- LiAsSe$_2$ (Cc): GW (G0W0@r2SCAN) calculated bandgap energy 1.3 eV [experiment: band gap = 1.06 eV (powder)]